DFT results

DFT (r2SCAN) gives MnNi5Ga4 (P4/mmm, tetragonal) (under 10 GPa pressure) a mean atomic volume of 11 Å^3/atom.
DFT (r2SCAN) predicts that PbGe7SeTe7 (Cm, monoclinic) (-3% uniaxial deformation along [100]) (remark: doubtful: the cell's symmetry or starting geometry may have kept it from a lower structure) has a mean atomic volume of 29 Å^3/atom.
PET-OMat-S (machine-learned potential) gives HfZr3Ni2Ge2Si2 (Cm, monoclinic) a mean atomic volume of 16 Å^3/atom.
PET-OMat-S (machine-learned potential) predicts that FePd2Se2 (Ibam, orthorhombic) (-1.6% uniaxial deformation along [010]) has a mean atomic volume of 16 Å^3/atom.
DFT-PBEsol gives CrRhNi6 (P4/mmm, tetragonal) a mean atomic volume of 11 Å^3/atom.
OFR2 gives SrGe2Se3 (Immm, orthorhombic) a mean atomic volume of 25 Å^3/atom.
PET-MAD-S 1.6 (machine-learned potential) gives KLaAs (Imm2, orthorhombic) a mean atomic volume of 31 Å^3/atom.
DFT-PBEsol predicts that MgCd3Te4 (P-4m2) has a mean atomic volume of 34 Å^3/atom.
DFT (r2SCAN) predicts that BaSeP2O8 (C2/m, monoclinic) has a mean atomic volume of 14 Å^3/atom.
SCAN+rVV10 gives VPt4Si5 (P3m1, trigonal) a mean atomic volume of 16 Å^3/atom.
SevenNet-l3i5 (machine-learned potential) gives Au2Ga (P63/mmc, hexagonal) (remark: doubtful: it relaxed to a cell whose proportions differ from the given one's by over 8%) a mean atomic volume of 18 Å^3/atom. As measured, Au2Ga (Cmc21) has a volume of 16.81 Å³/atom (diffraction).
PET-OMat-S (machine-learned potential) predicts that CuMoF6 (P63/mmc) has a mean atomic volume of 16 Å^3/atom.
DFT (LDA) predicts that Heusler FeCo2Ga has a mean atomic volume of 11 Å^3/atom. When it is measured, the volume is 11.80 Å³/atom (diffraction).
DFT (r2SCAN) predicts that 1:2 ordered perovskite Ba3MgTa2O9 (under 9 GPa pressure) has a mean atomic volume of 13 Å^3/atom. As measured, Ba3MgTa2O9 (P-3m1) at ambient pressure has a volume of 13.65 Å³/atom (diffraction).
DFT-PBEsol gives TlSnSbBr6 (P312, trigonal) (-2.4% equibiaxial strain in (0001)) a mean atomic volume of 37 Å^3/atom.
DFT-PBEsol gives SnCdS2 (R-3m, rhombohedral) (under 1.5 GPa pressure) a mean atomic volume of 21 Å^3/atom.
DFT-PBEsol predicts that TaNb3N4 (P21/m, monoclinic) has a mean atomic volume of 11 Å^3/atom.
optB88-vdW predicts that In2Ga2P3As (Pm, monoclinic) (-0.75% equibiaxial strain in (001)) has a mean atomic volume of 25 Å^3/atom.
DFT-PBEsol predicts that Mg2ZnAl (P21/m, monoclinic) (P21/m ordered phase, 100% dissimilar pairs) has a mean atomic volume of 18 Å^3/atom.
MACE-MPA-0 (machine-learned potential) gives Pd5Cu3 (C2/m) (remark: doubtful) a mean atomic volume of 15 Å^3/atom.
Stillinger-Weber (force field) gives HgCdSTe (R3m, rhombohedral) a mean atomic volume of 29 Å^3/atom.
MACE-MPA-0 (machine-learned potential) predicts that BaAg2SiS3Se (Cmc21, orthorhombic) has a mean atomic volume of 24 Å^3/atom.
MACE-MPA-0 (machine-learned potential) gives ScPt2Pb (Cmcm, orthorhombic) a mean atomic volume of 20 Å^3/atom.
GFN1-xTB (tight binding) predicts that 4H-SiC (P63mc, hexagonal) (initially P63mc, polymorph 2) has a mean atomic volume of 11 Å^3/atom. As measured, SiC (R3m) has a volume of 10.33 Å³/atom (diffraction).